orthorhombic Cs$_{4}$Sb$_{2}$Br$_{3}$Cl$_{9}$ (space group Cmm2, no. 35) / HSEsol / volume 32.8 Å³/atom
triclinic Cs$_{3}$MnO$_{3}$ (space group P$\bar{1}$, no. 2) / r2SCAN meta-GGA / volume 23.6 Å³/atom
InHf4S8 (space group F-43m) / DFT (PBE) / volume 23.1 Å³/atom
orthorhombic Ta$_{2}$Si (ditantalum silicide) (space group Pnma, no. 62) / DFT (PBE) / volume 16.5 Å³/atom
rhombohedral LiSrF$_{3}$ (space group R$\bar{3}$c, no. 167) / r2SCAN0 / volume 11.1 Å³/atom
LaOs4B4 (space group F-43m) / DFT (PBE) / volume 12.8 Å³/atom
Y3UOs4 (space group Im-3m) / r2SCAN meta-GGA / volume 19.5 Å³/atom
rhombohedral BaPtCl$_{6}$ (barium chloroplatinate) (space group R$\bar{3}$, no. 148) / r2SCAN meta-GGA / volume 25.3 Å³/atom
cubic indium zinc sulfide / r2SCAN meta-GGA / volume 21.5 Å³/atom; vs lab value: volume 21.21 Å³/atom (diffraction)
rhombohedral BAs (boron arsenide) (space group R3m, no. 160) / r2SCAN meta-GGA / volume 13.7 Å³/atom; vs lab value: BAs (F-43m): volume 13.63 Å³/atom (diffraction)
rhombohedral Li$_{2}$MoN$_{2}$ (space group R3m, no. 160) / r2SCAN meta-GGA / volume 9.1 Å³/atom
P2BrCl7 (space group Cm) / r2SCAN+D4 / volume 29.7 Å³/atom